Computed values

1. IrSb3 [Im-3, #204], -2.4% (111) biaxial strain, out-of-plane dimension fixed: SOGGA energy relative to the unstrained cell 25.41 meV/atom, mean in-plane stress, positive in tension -7.258 GPa
2. TiTeS2 [Pmn2_1, #31]: HSE06+D3(BJ) calculated band gap 0.53 eV
3. ScInN2 [R3m]: PET-MAD-S 1.6+D3(BJ) (machine-learned potential) elastic constant C44 37.77 GPa, Poisson's ratio (Hill average) 0.346, longitudinal speed of sound in a polycrystal 6.219 km/s, transverse speed of sound in a polycrystal 3.019 km/s, elastic Debye temperature 410.1 K
4. L12 FeNi3 [Pm-3m, #221], +2.4% (001) biaxial strain, out-of-plane dimension fixed: optB88-vdW net moment 1.17 μB/atom; vs experiment: unstrained FeNi3 (Pm-3m): saturation moment per atom = 1.183 μB (magnetic induction)
5. Al3InN2As2 [P3m1, #156], at 20 gigapascals: rev-vdW-DF2 density of states within about 0.2 eV of the Fermi level 0.096 states/eV per atom
6. AgB [I4/mmm]: r2SCAN phonon-limited resistivity at 300 K 12.8 μΩ cm
7. Hf3CO2 [Immm, #71], (001) biaxial strain, ε = +2%: HSE06 lowest optical phonon at the zone centre (negative if imaginary) 37.87 cm⁻¹
8. GaAl2N3 [P-3m1], +2% uniaxial strain along [11-20], other dimensions held: PBEsol energy relative to the unstrained cell 5.556 meV/atom, uniaxial stress, positive in tension 10.58 GPa
9. WTa5 [P-3m1, #164]: SevenNet-0 (machine-learned potential) volume 17.8 Å³/atom
10. C15 Cr2Ti, uniaxial strain ∥ [111]: +1%: r2SCAN lattice constant a 6.832 Å, density 6.328 g/cm³, mean distance to the nearest neighbour 2.547 Å, shortest distance from Cr to its first shell of neighbours 2.405 Å, longest distance from Cr to its first shell of neighbours 2.426 Å, mean transverse strain -0.312 %; vs experiment: unstrained Cr2Ti (MgCu2 type, Fd-3m): a = 6.926 Å
11. BaSrCa2P2O [I4mm]: HSE06 (remark: without LO-TO splitting) top optical phonon 380 cm-1
12. Ag2CaGeSi [I4mm, #107]: MACE-MPA-0 (machine-learned potential) volume 20.3 Å³/atom
13. RbKInF5 [Pmmm]: PET-MAD-S 1.6 (machine-learned potential) energy of formation -2.93 eV/atom
14. SnGe2Si2 [Imm2]: optPBE-vdW volume 24.8 Å³/atom
15. BiY2O2 [I4/mmm, #139], ε = +4.5% along [100], all other strain components zero: PBEsol (remark: without LO-TO splitting) top optical phonon 510 cm-1
16. Ti2Mn2Ru [R-3m]: MACE-MPA-0 (machine-learned potential) (remark: doubtful: it relaxed to a cell whose proportions differ from the given one's by over 8%) energy of formation -0.17 eV/atom